Computed values

PET-MAD-S 1.6 (machine-learned potential) run on hexagonal tantalum(III) nitride (#189) finished: volume per atom = 11.5 Å^3/atom [expt.: volume 11.34 Å³/atom (diffraction)]
DFT-PBE run on monoclinic WVO₄ (#7) finished: volume per atom = 10.2 Å^3/atom
DFT-PBEsol run on cubic ordered AgBr₀.₇₅Cl₀.₂₅ (#221) finished: volume per atom = 22.2 Å^3/atom
PET-OMat-S (machine-learned potential) run on monoclinic Si₆Ge₅C (#5) finished: volume per atom = 19.5 Å^3/atom